Calculated properties

Measurements on unstrained NiS (P63/mmc) find a volume of 13.71 Å³/atom (300 K, diffraction). According to DFT-r2SCAN, alpha-NiS (ε_biax = +3.6% in the (0001) plane) has an atomic volume of 13.7 Å3/atom.
At the DFT-PBE level, Mg2GeSiO6 (R3) (remark: without LO-TO splitting) shows a highest optical phonon frequency at Γ of 712 cm⁻¹.